Calculated properties

1. ordered Ga0.5Al0.5P in R3m: GGA-PBE (remark: without LO-TO splitting) maximum zone-center phonon frequency (no LO-TO splitting) 426 1/cm
2. ordered SrZr0.5Hf0.5O3 in Amm2: HSEsol calculated direct band gap 5.448 eV
3. ordered Ge0.25Si0.75 in Fmm2: GGA-PBE (remark: doubtful: the gap is so narrow that the bands may be crossed or inverted) calculated direct band gap 0.395 eV
4. Pt: GGA-PBE (remark: doubtful) B0 253 GPa; vs lab value: bulk modulus 278.3 GPa (298 K, isothermal)
5. ordered Sn0.25Si0.25Ge0.5 in P31m: GGA-PBEsol a-axis lattice constant 7.121 angstrom, c-axis length 6.793 angstrom, mass density 4.878 g/cm³, average nearest-neighbor distance ⟨dNN⟩ 2.455 angstrom
6. CrTi4NbN6 in P-3m1: HSE06 hybrid DFT calculated bandgap energy 0.00 eV
7. TlGaSe2 in I222, +2% uniaxial strain along [010]: GGA-PBE hole effective mass (harmonic mean over directions) 0.552 m₀, elastic strain energy 0.838 meV per atom, longitudinal stress in uniaxial tension (+) or compression (−) 0.516 GPa
8. PdS in P63mc: MACE-MPA-0 (machine-learned potential) (remark: doubtful: it relaxed to a cell whose proportions differ from the given one's by over 8%) B0 82 GPa
9. ReO3-type AlF3, +2% biaxial strain in the (001) plane: r2SCAN meta-GGA calculated bandgap energy 8.34 eV; vs lab value: unstrained AlF3 (R-3c): band gap 11.0 eV (approximate value)
10. MgGa2O4 in R3m: GGA-PBEsol E_form -2.20 eV atom⁻¹
11. NaLuO2 in I41/amd, +0.75% biaxial strain in the (001) plane: GGA-PBEsol calculated bandgap energy 3.69 eV
12. 1T-SnSe2 in P-3m1, +1.8% shear strain between [1-100] and [0001]: PBEsol+D3 calculated direct band gap 0.742 eV; vs lab value: unstrained SnSe2 (CdI2 type (C6), P-3m1): smallest direct gap 1.62 eV (direct transition, optical absorption)
13. Ta2Mo4CN5 in P3m1: r2SCAN meta-GGA electronic density of states near the Fermi level (within about 0.4 eV) 0.377 states/eV per atom
14. rhombohedral Bi in R-3m: GGA-PBE V/N 37.2 Å^3/atom; vs lab value: volume 35.38 Å³/atom (diffraction)
15. NaYOS in Pmm2: GGA-PBEsol (remark: doubtful) hole effective mass (harmonic mean over directions) 1.065 m₀
16. GaAl2N3 in P3m1, +1.5% biaxial strain in the (10-10) plane, other dimensions held: GGA-PBE elastic strain energy 6.953 meV per atom, mean in-plane stress σ∥ (positive = tensile) 6.500 GPa
17. B2 NiAl: RPBE electronic density of states near the Fermi level (within about 0.2 eV) 0.434 states/eV per atom, mean Fermi speed 7.148 10⁵ m/s
18. W2MoO9 in Cmmm: vdW-DF-cx frequency of the lowest Γ-point optical mode (negative values denote imaginary frequencies) -369.5 1/cm
19. ordered K1.5Na1.5Au3As2 in Cm: mBJ (remark: doubtful) effective mass of electrons 0.24 m₀
20. Sn2Si6C5Ge3 in P3m1: TPSS (remark: doubtful: it includes the strain energy of another functional's geometry) E_form 0.22 eV atom⁻¹
21. ZrWC in P3m1: GGA-PBEsol frequency of the lowest Γ-point optical mode (negative values denote imaginary frequencies) 132.6 1/cm
22. Ge3Si2C3 in Amm2: PET-OMAD-S (machine-learned potential) E_form 0.64 eV atom⁻¹
23. ordered In0.5Ga0.5AlO3 in R32, R32 order with 100% unlike pairs: GGA-PBEsol mass density 5.608 g/cm³, average nearest-neighbor distance ⟨dNN⟩ 1.933 angstrom, a-axis lattice constant 5.047 angstrom, c-axis length 26.94 angstrom
24. ScSbSeTe2 in Imm2: GGA-PBE electronic density of states near the Fermi level (within about 0.2 eV) 0.466 states/eV per atom
25. HfZrTiN3 in P-3m1, P-3m1 order with 0% unlike pairs: GGA-PBE (remark: doubtful: it includes the strain energy of another functional's geometry) energy per atom referenced to the P3m1 atomic arrangement 3.677 meV per atom
26. Mo: r2SCAN meta-GGA electronic density of states near the Fermi level (within about 0.2 eV) 0.545 states/eV per atom, mean Fermi speed 8.234 10⁵ m/s
27. RbAgF3 in Pm-3m, +1% uniaxial strain along [111], other dimensions held: r2SCAN meta-GGA electronic density of states near the Fermi level (within about 0.2 eV) 0.286 states/eV per atom, elastic strain energy 0.464 meV per atom, longitudinal stress in uniaxial tension (+) or compression (−) 0.885 GPa
28. NiAs-type PtPb: LAK electronic density of states near the Fermi level (within about 0.2 eV) 0.496 states/eV per atom, mean Fermi speed 7.611 10⁵ m/s
29. fluorite-type Al2Cu, at 20 GPa: WC electronic density of states near the Fermi level (within about 0.2 eV) 0.261 states/eV per atom, mean Fermi speed 11.56 10⁵ m/s
30. CuPt-ordered Ga0.5Al0.5As, at 0.5 GPa: GGA-PBEsol (remark: without LO-TO splitting) maximum zone-center phonon frequency (no LO-TO splitting) 361 1/cm
31. α-V2O5 in Pmmn: r2SCAN+D3(BJ)-ATM (remark: without LO-TO splitting) maximum zone-center phonon frequency (no LO-TO splitting) 1048 1/cm; vs lab value: highest zone-centre phonon 992 cm⁻¹ (Raman spectroscopy)
32. MnCoB2 in Pmn21, -1% uniaxial strain along [100]: PET-OMat-S (machine-learned potential) elastic strain energy 0.802 meV per atom, longitudinal stress in uniaxial tension (+) or compression (−) -3.146 GPa